N12 predicts that the Pt2 Si2 Zn1(110) surface (C2/m) (film 12.4 angstroms in thickness) (remark: doubtful: it includes the strain energy of another functional's geometry) has a surface energy per unit area of 1.47 J/m^2. HSEsol+SOC gives a film with its surfaces parallel to the (100) planes of Ag5 In1 Sr1 (approx. thickness 7 Å, Hg instead of the outermost Ag) a workfunction of 4.09 eV. r2SCAN gives Co1 Fe1 Ni5 Pt1 (P4/mmm) a density of states N(E) averaged over approximately EF ± 0.4 eV of 0.856 states/eV per atom, a degree of spin polarisation around EF of -66.25 % and a largest local magnetic moment (spin contribution) of 3.086 μB. HSE06 gives the C1 Ge2 Si2(100) surface (Imm2) (film 7.1 angstroms in thickness) (remark: doubtful: the cells may differ in a second way, such as a distortion that only some of them made, so their differences needn't come from the stated change) a workfunction of 4.36 eV. HSE06 gives HgIn2PbCl4 (C2/m) a formation energy of -0.88 eV atom⁻¹. PBEsol predicts that the neutral point defect Vac_Co in Co1 Cr3 (Pm-3n) (Cr-rich case, periodic cell with 32 atoms) has a defect formation enthalpy ΔHf of 2.82 eV. OFR2 predicts that the neutral point defect Zn_Ir in Ir1 Y1 Zn1 (Cmcm) (pure-element reservoirs, 36-atom supercell) (remark: doubtful: it includes the strain energy of another functional's geometry) has a defect formation enthalpy ΔHf of 0.82 eV. TASK predicts that the Cd3 Mg1 S1 Se3(010) surface (Cm) (film 10.6 angstroms in thickness) has an electron affinity (EA) of 3.07 eV. r²SCAN+D3(BJ) gives the point defect Re_Cd in chalcopyrite CdGeP2 (substituted fraction x = 1/10) a ΔE_sub of 1.82 eV. PBEsol predicts that Ag1 Al1 S2 (Pna21) has a mean atomic volume of 20.7 Å^3/atom. In experiments on Ag1 Al1 S2 (P3m1), the volume is 18.14 Å³/atom (diffraction). PBEsol gives the neutral point defect Vac_Cs in Cs1 Cu1 La2 Se4 (Cmcm) (pure-element reservoirs, 32-atom supercell) a defect formation enthalpy ΔHf of 3.21 eV. PBEsol gives Nd1 Se2 Tl1 (R-3m) (remark: not the ground state) a magnetic moment per atom of 0.75 Bohr magnetons per atom. r2SCAN gives Ni1 Pd1 Sn1 Ti1 (F-43m) a unit cell dimension a of 6.261 Å, a ρ of 8.977 g/cm3, a nearest-neighbor distance averaged over all atoms of 2.711 Å and a shortest interatomic contact of 2.711 Å. r2SCAN predicts that the point defect K_Sr in Ni1 Sn3 Sr1 (I4mm) (substituted fraction x = 1/5) has a unit cell dimension a of 4.733 Å, a unit-cell parameter c of 10.98 Å, a ⟨d⟩ from the doped site to its 17 NNs of 3.622 Å and a relative change in volume per atom of 0.198 %. MACE-MPA-0 (machine-learned potential) predicts that Ti3CuAl2 (P2/m) has a mean atomic volume of 15.6 Å^3/atom. PBEsol predicts that the neutral point defect Vac_C (3-fold site) in C4 O4 Pb1 (I41/amd) (supercell of 36 atoms) has a net spin magnetisation per cell of 2 μB and a largest local magnetic moment (spin contribution) of 0.599 μB. PBEsol gives Se substituting for Sb (site 2 of 8) in InGa4Al3Sb8 (Cm) (1 in 24) (remark: doubtful) a ΔE_sub of -0.56 eV. r2SCAN predicts that the Cl6 Cs2 In1 K1(110) surface (Fm-3m) (film 15.4 angstroms in thickness) has a surface energy per unit area of 0.19 J/m^2. PBEsol predicts that Pd1 Sr1 Te1 (I41md) (remark: without LO-TO splitting) has a highest phonon wavenumber at q = 0 (without LO–TO splitting) of 183 cm^-1. HSE06 gives the point defect Si_P in As3 In4 P1 (Pm) (substituted fraction x = 1/4) (remark: doubtful: it includes the strain energy of another functional's geometry) a ΔE_sub of 1.95 eV. PET-OMAD-S (machine-learned potential) predicts that Hf1 O8 Ti1 W2 (Imm2) has a polycrystalline shear modulus in the Voigt-Reuss-Hill approximation of 88.53 GPa, a polycrystalline Young's modulus (Hill) of 236.8 GPa, a ν_VRH of 0.338, a vL (polycrystal) of 6.390 km/s, a transverse elastic wave velocity in the polycrystal of 3.165 km/s and an elastic Debye temperature θD of 471.2 K. TASK predicts that CsKAs3 (Fmmm) has a hole effective mass mh* harmonically averaged over directions of 0.735 m₀. PBEsol+DMFT gives calcite-type FeBO3 a long-time d-shell moment in the paramagnet (maximum over sites) of 4.729 μB and a maximum equal-time d-shell moment of 4.753 μB. PBEsol predicts that Mg1 Sc1 Zn3 (Cmcm) (remark: without LO-TO splitting) has a highest phonon wavenumber at q = 0 (without LO–TO splitting) of 251 cm^-1.